Task: estimate the HSE06@PBE result for the (11-20) surface plane of trigonal ordered Mg0.5Cd0.5S0.5Te0.5 (space group P3m1) (4.3 Å film).
Answer: IP 6.64 eV

Q: What does PBE give for the (0 1 0) surface plane of orthorhombic ordered Sc0.6In0.4N (space group Immm) (9.2 Å film)?
A: The IP is 4.00 eV.

Task: estimate the HSE06 result for the (100) surface of monoclinic InGaO3 (space group C2/m) (12.7 Å film).
Answer: IP 7.80 eV

Q: What does PBEsol give for the (1 0 0) surface plane of tetragonal ordered AlP0.2As0.8 (space group I-4) (8.9 Å film)?
A: The IP is 4.82 eV.

Task: estimate the PBE result for the (1 0 0) surface plane of orthorhombic HfSnO4 (hafnium tin oxide) (space group Cmmm) (6.8 Å film).
Answer: IP 7.68 eV

Task: estimate the LDA result for the (0 1 0) surface plane of orthorhombic GeSc2SeTe3 (space group Imm2) (5.7 Å film).
Answer: IP 4.80 eV

Experimentally, ZnO (P63mc) has an ionisation energy of 7.92 eV.
Task: estimate the LDA result for the (11-20) surface plane of ZnO (zinc oxide) (8.2 Å film).
Answer: IP 6.50 eV

Task: estimate the HSE06@PBE result for a 2D slab of trigonal ordered AlSe0.5S0.5 (space group P3m1) (1 layer) (remark: doubtful).
Answer: IP 6.58 eV

Q: What does HSE06 give for the neutral S_Mo defect in a sheet of ordered W0.5Mo0.5S2 (36-atom cell)?
A: The IP is 5.74 eV.

Experiment gives AlAs (F-43m) an ionisation energy of 6 eV.
Task: estimate the vdW-DF result for the (1 1 0) surface plane of AlAs (aluminum arsenide) (8.0 Å film).
Answer: IP 5.38 eV

Task: estimate the rev-vdW-DF2 result for a 2D slab of monoclinic ordered Hf0.75Zr0.25S0.25Se1.75 (space group Cm) (2 layers).
Answer: IP 5.69 eV

Q: What does PBEsol give for the (010) surface of TiGeO4 (space group Cmmm) (13.0 Å film)?
A: The IP is 7.81 eV.

Q: What does vdW-DF-cx give for the (11-20) surface plane of wurtzite LiCl (11.8 Å film)?
A: The IP is 7.48 eV.

Q: What does PBE give for the (11-20) surface plane of rhombohedral ordered CdS0.5Se0.5 (space group R-3m) (7.8 Å film)?
A: The IP is 5.07 eV.

Task: estimate the HSE06@PBE result for the (0 1 0) surface plane of orthorhombic AlIn2PAs2 (space group Imm2) (6.2 Å film).
Answer: IP 5.42 eV

Q: What does HSE06@PBE give for the (11-20) surface plane of ferroelectric TaLiO3 (space group R3c) (10.4 Å film)?
A: The IP is 7.87 eV.

Task: estimate the PBEsol result for a 2D slab of monoclinic HfSSe (space group P2/m) (1 layer).
Answer: IP 5.73 eV

Experimentally, the (110) surface of GaP (F-43m) has an ionisation energy of 5.95 eV ((110) face).
Task: estimate the PBE result for the (110) surface of zinc-blende GaP (space group F-43m) (9.6 Å film).
Answer: IP 5.37 eV

Task: estimate the LDA result for the (1 1 0) surface plane of orthorhombic ZrGeTe4 (space group Cmc21) (7.7 Å film).
Answer: IP 4.98 eV

Q: What does PBE0@PBE give for the (11-20) surface plane of trigonal InAl2Sb3 (indium aluminum antimonide) (space group P3m1) (9.0 Å film)?
A: The IP is 5.44 eV.

Task: estimate the r²SCAN result for the (11-20) surface plane of trigonal BaNa2S2 (barium sodium sulfide) (space group P-3m1) (11.4 Å film).
Answer: IP 4.51 eV

Task: estimate the LAK result for a sheet of In2Sb6Se6Te5S.
Answer: IP 5.34 eV

Q: What does PBE give for the (11-20) surface plane of trigonal ordered Mg0.5Cd0.25Zn0.25O (space group P3m1) (8.3 Å film)?
A: The IP is 5.61 eV.

Q: What does HSE06@PBE give for a 2D slab of 1T-SnSe2 (4 layers)?
A: The IP is 6.41 eV.

Q: What does PBE give for the (1 0 0) surface plane of tetragonal LaSi2NbO8 (space group I-4m2) (3.5 Å film)?
A: The IP is 6.66 eV.

Task: estimate the vdW-DF-C09 result for the (0 1 0) surface plane of orthorhombic Li4AlTaO6 (lithium aluminum tantalum oxide) (space group Amm2) (10.3 Å film).
Answer: IP 5.19 eV

Task: estimate the revPBE result for a 2D slab of W2MoS6 (tungsten molybdenum sulfide).
Answer: IP 5.67 eV

Task: estimate the PBE+D3 result for the (11-20) surface plane of trigonal GaAl2N3 (gallium aluminum nitride) (space group P3m1) (7.8 Å film).
Answer: IP 5.51 eV

Q: What does HSE06 give for the (11-20) surface of Al2AsSb (space group R3m) (10.5 Å film)?
A: The IP is 5.40 eV.

Q: What does HSE06 give for the (1 1 1) surface plane of Si (15.8 Å film, hydrogen-capped)?
A: The IP is 5.11 eV.

Task: estimate the PBEsol result for a (11-20) film of MgSe (about 8 Å thick, with Te for the outermost Se).
Answer: IP 6.07 eV

Task: estimate the revPBE result for the (001) surface of Ruddlesden-Popper Ba2SnO4 (space group I4/mmm) (19.9 Å film).
Answer: IP 3.59 eV